Task: estimate the r2SCAN+D3(BJ) result for As substituting for S (site 4 of 4) in WMo3S8 (Pmm2) (1 in 16).
Answer: a-axis lattice constant 3.187 angstrom, cell length b 12.18 angstrom, length of lattice vector c 5.521 angstrom, average distance from the dopant site to its 3 nearest neighbors 2.518 angstrom and volumetric strain based on volume per atom -0.164 %

Task: estimate the GGA-PBEsol result for a Zn_In center in InGa₃Al₂N₆ (indium gallium aluminum nitride) (P4̄m2, #115) (site fraction 1/4).
Answer: a-axis lattice constant 3.184 angstrom, length of lattice vector c 13.66 angstrom, average distance from the dopant site to its 4 nearest neighbors 2.023 angstrom and volumetric strain based on volume per atom -1.150 %

Q: What does GGA-PBEsol give for niobium monophosphide (P6̄m2, #187)?
A: The a-axis lattice constant is 3.291 angstrom, the length of lattice vector c is 3.321 angstrom, the mass density is 6.606 g cm⁻³, the mean nearest-neighbor separation is 2.523 angstrom and the separation of the closest pair of atoms is 2.523 angstrom.
As measured, NbP (β, I41md) has a density of 6.48 g/cm³.

Q: What does r²SCAN give for SbNbO4 (Pna21)?
A: The a-axis lattice constant is 5.566 angstrom, the cell length b is 4.936 angstrom and the length of lattice vector c is 11.91 angstrom.
When SbNbO4 (Pna21) is measured, a = 5.557, b = 4.932, c = 11.795 Å (diffraction, on the paper's own axes).

Q: What does GGA-PBEsol give for Ta₂W₂MoN₅ (tantalum tungsten molybdenum nitride) (P3m1, #156)?
A: The a-axis lattice constant is 2.885 angstrom and the length of lattice vector c is 14.27 angstrom.

Task: estimate the GGA-PBEsol result for Al3GaO6 (Cm).
Answer: a-axis lattice constant 11.96 angstrom, cell length b 2.958 angstrom and length of lattice vector c 5.678 angstrom

Q: What does r²SCAN give for a Nb_W center in tungstic oxide (P4̄2₁m, #113) (site fraction 1/8)?
A: The a-axis lattice constant is 7.608 angstrom, the length of lattice vector c is 3.910 angstrom, the average distance from the dopant site to its 6 nearest neighbors is 1.979 angstrom and the volumetric strain based on volume per atom is 0.892 %.

Task: estimate the GGA-PBE result for an Au_Cu center in intermetallic AgCuAl₂ (R3m, #160) (11.1% Au substitution).
Answer: a-axis lattice constant 2.894 angstrom, length of lattice vector c 25.99 angstrom, average distance from the dopant site to its 12 nearest neighbors 2.842 angstrom and volumetric strain based on volume per atom 1.003 %

Q: What does GGA-PBE give for MnTe (P63/mmc) (remark: not the ground state)?
A: The a-axis lattice constant is 4.214 angstrom, the length of lattice vector c is 5.845 angstrom, the mass density is 6.744 g cm⁻³, the mean nearest-neighbor separation is 2.838 angstrom and the separation of the closest pair of atoms is 2.838 angstrom.
When it is measured, a = 4.12, c = 6.69 Å (NiAs type) and the density is 6.14 g/cm³ (α, NiAs type, from older lattice constants, X-ray lattice constants).

Task: estimate the GGA-PBE result for a Sb_Sn center (site 2 of 2) in Sn₂Si₃Ge₅ (Cm, #8) (site fraction 1/6).
Answer: a-axis lattice constant 7.169 angstrom, cell length b 4.136 angstrom, length of lattice vector c 17.15 angstrom, average distance from the dopant site to its 4 nearest neighbors 2.717 angstrom and volumetric strain based on volume per atom 0.504 %

Task: estimate the GGA-PBEsol result for TaNb₃N₄ (tantalum niobium nitride) (P6̄m2, #187).
Answer: a-axis lattice constant 2.932 angstrom and length of lattice vector c 11.44 angstrom

Task: estimate the rev-vdW-DF2 result for W2Mo2SeTe7 (P3m1).
Answer: a-axis lattice constant 3.504 angstrom and length of lattice vector c 27.94 angstrom

Task: estimate the r²SCAN result for a Cd_Bi center in Laves phase RbBi₂ (6.25% Cd substitution).
Answer: a-axis lattice constant 9.592 angstrom, average distance from the dopant site to its 6 nearest neighbors 3.320 angstrom and volumetric strain based on volume per atom -1.660 %

Q: What does rev-vdW-DF2 give for WMoSe2Te2 (P-6m2)?
A: The a-axis lattice constant is 3.418 angstrom and the length of lattice vector c is 13.55 angstrom.

Task: estimate the r²SCAN result for Cu substituting for Hg in HgZnSeTe (R3m) (1 in 7).
Answer: a-axis lattice constant 4.308 angstrom, length of lattice vector c 21.02 angstrom, average distance from the dopant site to its 4 nearest neighbors 2.464 angstrom and volumetric strain based on volume per atom -2.794 %

Task: estimate the GGA-PBE result for a Si_As center in Li₄Zn₄As₃P (P4̄3m, #215) (site fraction 1/6).
Answer: a-axis lattice constant 5.902 angstrom, average distance from the dopant site to its 8 nearest neighbors 2.517 angstrom and volumetric strain based on volume per atom -0.675 %